DFT results

At the DFT-PBE level, HfZrGe2O8 [I-4m2] shows a theoretical largest energy gap near the Fermi level of 4.338 eV and a theoretical occupied-unoccupied gap of 4.338 eV.

According to DFT-PBEsol, TiN (titanium(III) nitride) [I4/mmm] (with +0.75% equibiaxial strain applied parallel to (001)) has a cell length a of 2.997 Å and a lattice constant c of 4.191 Å.

According to DFT-PBE, Li4MgBi3 [I4/mmm] (remark: doubtful: the cell and its end members may not have kept one structure) has a LiBi–LiMg mixing energy (P4/mmm endmembers as reference) of -27.44 meV atom⁻¹.

According to DFT-PBE, Nb2N [P-3m1] has an electronic DOS in a window of about ±0.4 eV centered on the Fermi energy of 0.463 states/eV per atom.

At the DFT-PBEsol level, Na4TeSeO6 [P3] shows an E_f of -1.43 eV atom⁻¹.

According to HSEsol, the (111) surface plane of cuprite (red copper oxide) (4.9-Å-thick slab) has an ionization potential of 6.11 eV. Experiment gives it an ionisation energy of 5.78 eV ((111) face, 90 K, 6 eV laser photoemission).

At the DFT (LDA) level, the (100) surface of Sn2SSe [Pmn21] (4.1 Å film) shows a surface energy γ of 0.40 J m⁻².

At the PET-MAD-S 1.6 (machine-learned potential) level, Ti6V3WSi6 [P312] shows a Hill-averaged shear modulus GH of 105.1 GPa, an E_Hill of 257.5 GPa, a maximum zone-centre phonon frequency ω_max of the modelled cell of 429.7 cm⁻¹, a Ti3V2Si3–Ti3W2Si3 mixing energy (P63/mcm endmembers as reference) of -8.602 meV atom⁻¹, a νH of 0.225 and a vL (polycrystal) of 7.222 km/s.

At the r²SCAN+D3(BJ) level, a sheet of InBiPCl [R3m] (2 layers thick) (remark: doubtful) shows a WF of 5.40 eV.

According to DFT-PBE, the (001) surface plane of diamond cubic elemental silicon [Fd-3m] (d_slab = 21.7 Å, hydrogen termination) has an ionization potential of 4.80 eV.

At the DFT-PBEsol level, LiInNb2N4 [F222] shows a cell length a of 6.157 Å, a cell parameter along the b axis of 6.159 Å, a lattice constant c of 8.896 Å, a ρ_calc of 7.159 g/cm^3, an average nearest-neighbor distance of 2.177 Å and a mean interatomic distance between niobium and its 6 nearest neighbouring atoms of 2.184 Å.

At the DFT-PBEsol level, Mg2Cd2Se3S [Cm] shows a vL (polycrystal) of 4.089 km/s, a S-wave velocity of the polycrystalline material of 1.875 km/s and a Debye characteristic temperature from elastic data of 211.7 K.

According to HSE06@PBE, a sheet of hexagonal gallium monosulfide (1 ML) has a theoretical direct band gap of 3.695 eV. Experiment gives bulk GaS (P63/mmc) a smallest direct gap of 2.92 eV (modulated reflectance at room temperature).

According to DFT-PBEsol, orthorhombic lanthanum lutetium oxide has an E_f of -3.58 eV atom⁻¹.

At the DFT-r2SCAN level, Cd2SeTe [P3m1] shows an average volume per atom of 32.0 Å³/atom.

At the SevenNet-0 (machine-learned potential) level, the (0001) surface plane of TaGe2 (tantalum digermanide) [P6222] (4.5-Å-thick slab) shows a surface energy γ of 1.09 J m⁻².

According to MS2, the (100) surface plane of AgCuPdSn [Pmn21] (6.8-Å-thick slab) (remark: doubtful: it includes the strain energy of another functional's geometry) has a surface energy γ of 1.11 J m⁻².

According to PBE+D3, P replacing N (P_N) (site 2 of 6) in InGaN2 [P3m1] (1 out of 18) has a theoretical occupied-unoccupied gap of 0.000 eV.

According to DFT-r2SCAN, N replacing O (N_O) (next to 1 Al, 1 Ga and 2 Sc) in Sc2GaAlO6 [Cm] (1 out of 24) has a total spin moment per cell of 1 μB and a largest on-site spin moment of 0.547 μB.

According to DFT-PBE, VPtSi [F-43m] has a net magnetization of 0.33 μB/atom.

According to DFT (LDA), HfZr2S2Se2Te2 [C2] (remark: doubtful: it includes the strain energy of another functional's geometry) has a Hf3S2Se2Te2–Zr3S2Se2Te2 mixing energy (C2 endmembers as reference) of 1.266 meV atom⁻¹.

According to PBEsol+D3(BJ), Zn2InAl3O8 [Cm] has a theoretical electronic band gap of 2.03 eV.

According to PET-OMat-S (machine-learned potential), the (11-20) surface plane of R8 germanium (d_slab = 17.3 Å, hydrogen termination) has a γ (relative to bulk and molecular H2) of 0.378 J m⁻².

According to MACE-MPA-0 (machine-learned potential), Sc2InGaO6 [P-3m1] has a Hill-averaged shear modulus GH of 41.90 GPa, an E_Hill of 114.8 GPa, an elastic constant C11 of 221.8 GPa, an elastic constant C12 of 182.9 GPa, an elastic constant C13 of 76.34 GPa and an elastic constant C33 of 231.9 GPa.